At the r2SCAN level, MgCN2 (P63/mmc) shows a maximum phonon wavenumber of 2286 1/cm, a centroid of the phonon DOS of 597 1/cm, a first-moment Debye temperature of 1146 K, a width of the largest phonon bandgap of 706 1/cm, a ZPVE of 111.1 meV/atom and a c_V(298 K) of 0.991 J g⁻¹ K⁻¹.
At the r²SCAN+rVV10 level, Ge₄SeS₃ (P1̄) (at 300 K) shows a lattice thermal conductivity along the a axis of 5.1 W/m-K, a κ_L along b of 5.0 W/m-K and a lattice thermal conductivity along the c axis of 2.0 W/m-K.
According to r²SCAN+rVV10, ZnMnGa4Se8 (P-4) (at 300 K) has a lattice component of thermal conductivity (κ_l) of 6.6 W/m-K, an isotopically pure lattice thermal conductivity of 6.8 W/m-K, a lattice contribution to the thermal conductivity with 100 nm grains of 3.4 W/m-K, a lattice thermal diffusivity (D_lat) of 4.1 mm²/s, a heat capacity at constant volume (C_v) of 1.62 MJ/(m³ K) and a heat-capacity-weighted mean anharmonic linewidth relative to frequency (%) of 0.78.
At the r2SCAN level, NaLa(SO₄)₂ (sodium lanthanum sulfate) (P1̄) shows a static dielectric constant κ of 9.6.
According to HSE06 with spin–orbit coupling, BaMg2Si2 (I4/mmm) has an intrinsic Seebeck coefficient along the a axis at 300 K of 2 μV K⁻¹, an intrinsic Seebeck coefficient along the a axis at 600 K of 5 μV K⁻¹, an intrinsic Seebeck coefficient along the a axis at 900 K of 8 μV K⁻¹, a Seebeck coefficient along c at zero doping and T = 300 K of 15 μV K⁻¹, a Seebeck coefficient along c at zero doping and T = 600 K of 18 μV K⁻¹ and a Seebeck coefficient along c at zero doping and T = 900 K of -7 μV K⁻¹.
According to r2SCAN, AgScSe₂ (P2₁2₁2₁) (at 300 K) has a 50% quantile of the κ_L-weighted phonon frequency distribution of 31 1/cm and a 90% quantile of the κ_L-weighted phonon frequency distribution of 211 1/cm.
At the r2SCAN level, NaNbSe₂ (P6₃/mmc) shows an enthalpy of formation of -1.20 eV per atom.
At the r²SCAN with spin–orbit coupling level, Sb₂OSeS (C2/m) (remark: The undoped crystal's own electrons and holes change the coefficient by 10 μV/K or more up to 10¹⁸ per cm³ at 900 K, and the second set's often at heavier doping and lower temperature too. Those values hang on the gap, and on giving electrons and holes the same relaxation time. r2SCAN usually makes a gap too narrow. HSE06 gives these bands a gap of 1.57 eV) shows an undoped electrical conductivity over relaxation time at 600 K of 0.00010 ×10¹⁸ per Ω m s and an undoped electrical conductivity over relaxation time at 900 K of 0.0089 ×10¹⁸ per Ω m s.
In experiments on KAgNpS3 (Cmcm), the volume is 24.65 Å³/atom (296 K, diffraction). At the r2SCAN level, KAgNpS₃ (Cmcm) shows a cell volume per atom of 25.2 Å³/atom.
At the r²SCAN+rVV10 level, KBiGeS₄ (P2₁/c) shows an rms atomic displacement of potassium per Cartesian direction at 0 K of 0.070 Å, an rms atomic displacement of bismuth per Cartesian direction at 0 K of 0.039 Å, an rms atomic displacement of germanium per Cartesian direction at 0 K of 0.043 Å and an rms atomic displacement of sulfur per Cartesian direction at 0 K of 0.059 Å.
At the r2SCAN level, KTbP4O12 (P21) shows a C11 of 106 GPa, a C12 of 20.5 GPa, a C13 of 38.4 GPa, a C22 of 102 GPa, a C23 of 34.5 GPa and a C33 of 116 GPa.
According to r²SCAN with spin–orbit coupling, holes in SrCa3Ge2 (Pmc21) (remark: The undoped crystal's own electrons and holes change the coefficient by 10 μV/K or more up to 10¹⁸ per cm³ at 600 K and up to 10¹⁹ at 900 K, and the second set's often at heavier doping and lower temperature too. Those values, of which some even have their sign reversed, hang on the gap, and on giving electrons and holes the same relaxation time. r2SCAN usually makes a gap too narrow. HSE06 gives these bands a gap of 0.81 eV) has a Seebeck coefficient (1e+18 cm⁻³ doping, 900 K) of -128 μV K⁻¹, a Seebeck coefficient (1e+19 cm⁻³ doping, 900 K) of 410 μV K⁻¹, a Seebeck coefficient (1e+20 cm⁻³ doping, 900 K) of 297 μV K⁻¹ and a Seebeck coefficient (1e+21 cm⁻³ doping, 900 K) of 133 μV K⁻¹.
At the r²SCAN with spin–orbit coupling level, holes in LaAg2BiO2Se2 (P4mm) (remark: The undoped crystal's own electrons and holes change the coefficient by 10 μV/K or more up to 10¹⁸ per cm³ at 600 K and up to 10²⁰ at 900 K, and the second set's often at heavier doping and lower temperature too. Those values, of which some even have their sign reversed, hang on the gap, and on giving electrons and holes the same relaxation time. r2SCAN usually makes a gap too narrow. HSE06 gives these bands a gap of 0.92 eV) shows a largest ratio of power factor to scattering time at 300 K of 25 ×10¹⁰ W/(m K² s), a largest ratio of power factor to scattering time at 600 K of 41 ×10¹⁰ W/(m K² s) and a largest ratio of power factor to scattering time at 900 K of 49 ×10¹⁰ W/(m K² s).
At the r2SCAN level, PtSi3As2 (P1) (at 600 K) shows a 50% quantile of the κ_L-weighted phonon frequency distribution of 60 1/cm and a 90% quantile of the κ_L-weighted phonon frequency distribution of 102 1/cm.
At the r²SCAN with spin–orbit coupling level, omeiite (OsAs₂) (remark: The undoped crystal's own electrons and holes change the coefficient by 10 μV/K or more up to 10¹⁸ per cm³ at 600 K and up to 10¹⁹ at 900 K, and the second set's often at heavier doping and lower temperature too. Those values, of which some even have their sign reversed, hang on the gap, and on giving electrons and holes the same relaxation time. r2SCAN usually makes a gap too narrow. HSE06 gives these bands a gap of 1.20 eV) shows an intrinsic carrier conc. (T = 600 K) of 1.9e+17 per cm³ and an intrinsic carrier conc. (T = 900 K) of 4.3e+18 per cm³.
According to r2SCAN, Ag₂CdO₄ (I4₁/amd) has an rms atomic displacement of silver per Cartesian direction at 298 K of 0.101 Å, an rms atomic displacement of cadmium per Cartesian direction at 298 K of 0.116 Å and an rms atomic displacement of oxygen per Cartesian direction at 298 K of 0.116 Å.
At the r2SCAN level, BaAg₂SiSe₄ (I222) shows a refractive index for light polarized along the a axis of 2.672, a refractive index n_b (E ∥ b) of 2.584 and a refractive index for polarisation parallel to the c-axis of 2.452.
At the r²SCAN+rVV10 level, Y₂MgTe₄ (C2/m) (at 600 K) shows a lattice component of thermal conductivity (κ_l) of 1.2 W/m-K, an isotopically pure lattice thermal conductivity of 1.2 W/m-K, a lattice contribution to the thermal conductivity with 100 nm grains of 0.97 W/m-K, a lattice thermal diffusivity (D_lat) of 0.93 mm²/s, a heat capacity at constant volume (C_v) of 1.28 MJ/(m³ K) and a heat-capacity-weighted mean anharmonic linewidth relative to frequency (%) of 5.3.
According to r²SCAN+U and HSE06, CaBi₂FeO₆ (R3) has a frequency of the strongest IR mode of 283 1/cm, an IR intensity of the most intense mode of 3253 km/mol, a total infrared intensity of 10561 km/mol and a highest longitudinal-optic (LO) polar mode frequency of 565 1/cm.
At the r2SCAN level, CuAl₂Cr₃Se₈ (R3m) shows a mean vibrational wavenumber of the Cu sublattice of 126 1/cm, a mean vibrational wavenumber of the Al sublattice of 278 1/cm, a mean vibrational wavenumber of the Cr sublattice of 226 1/cm and a mean vibrational wavenumber of the Se sublattice of 161 1/cm.
Experiment gives AlAsO4 (trigonal, P3121) a refractive index of 1.596 (at 589.6 nm). According to HSE06, AlAsO₄ (aluminum arsenate) (I4̄) has a high-frequency dielectric constant of 2.24, an index of refraction (n) of 1.50, a linear birefringence of 0.006, a reflectance in the transparent region below the gap of 0.040 and an α_e of 6.82 Å³ per formula unit.
According to r2SCAN, ScGa7N8 (Cm) has an orientation-averaged linear CTE (1300 K) of 6.1 ppm/°C.
At the r²SCAN+U level, trirutile V₂WO₆ (at 300 K) shows a lattice thermal conductivity along the a axis of 12 W/m-K, a κ_L along b of 12 W/m-K and a lattice thermal conductivity along the c axis of 8.2 W/m-K.
According to HSE06 with spin–orbit coupling, conduction electrons in Ag₅InF₈ (C2/m) has a Seebeck coefficient (1e+18 cm⁻³ doping, 600 K) of -492 μV K⁻¹, a Seebeck coefficient (1e+19 cm⁻³ doping, 600 K) of -296 μV K⁻¹ and a Seebeck coefficient (1e+20 cm⁻³ doping, 600 K) of -123 μV K⁻¹.
According to r²SCAN+rVV10, Ba2YInSe5 (Cmc21) (remark: without LO-TO splitting) has a highest phonon wavenumber at q = 0 (without LO–TO splitting) of 250 1/cm.
According to r2SCAN, BeGeAs2 (I-42d) (remark: without LO-TO splitting) has a highest phonon wavenumber at q = 0 (without LO–TO splitting) of 543 1/cm.
Experiment gives CuAlSe2 (I-42d) an electronic permittivity of 6.3 (chalcopyrite, from refractive index squared) and a refractive index of 2.6 (chalcopyrite). At the r2SCAN level, chalcopyrite CuAlSe2 (I-42d) shows a high-frequency dielectric constant of 6.96, an ionic dielectric constant of 1.90, an index of refraction (n) of 2.64, a linear birefringence of 0.013, a reflectance in the transparent region below the gap of 0.203 and an α_e of 13.7 Å³ per formula unit.
At the r2SCAN level, LaV₃O₉ (P2₁/m) (at 300 K) shows a median phonon MFP for thermal transport of 7.3 nm, a thermal-conductivity-weighted median phonon group velocity of 2.5 km s⁻¹ and a median phonon scattering time for heat-carrying modes of 3.1 ps.
At the r2SCAN level, SrZn₂Ti₂O₇ (Imm2) (remark: signs depend on the cell's orientation) shows a piezoelectric stress constant (e15) of 0.89 C m⁻², a piezoelectric stress constant (e24) of 0.82 C m⁻², a piezoelectric stress constant (e31) of -0.30 C m⁻², a piezoelectric stress constant (e32) of 0.15 C m⁻² and a piezoelectric stress constant (e33) of 1.44 C m⁻².
At the r2SCAN level, Ni3PtSi4 (P21/m) shows a maximum phonon wavenumber of 434 1/cm, a centroid of the phonon DOS of 245 1/cm, a first-moment Debye temperature of 470 K, a width of the largest phonon bandgap of 12 1/cm, a ZPVE of 45.6 meV/atom and a c_V(298 K) of 0.363 J g⁻¹ K⁻¹.
Measurements on Ta2C (hexagonal L'3 type, P63/mmc) find a resistivity of 80 μΩ cm. At the r2SCAN level, Ta₂C (tantalum hemicarbide) (Pnnm) shows a ρ(300 K) of 21.0 micro-ohm cm.
At the r²SCAN with spin–orbit coupling level, electrons in MgZnSeS (P3m1) shows a largest ratio of power factor to scattering time at 300 K of 1.9 ×10¹⁰ W/(m K² s), a largest ratio of power factor to scattering time at 600 K of 5.1 ×10¹⁰ W/(m K² s) and a largest ratio of power factor to scattering time at 900 K of 9.1 ×10¹⁰ W/(m K² s).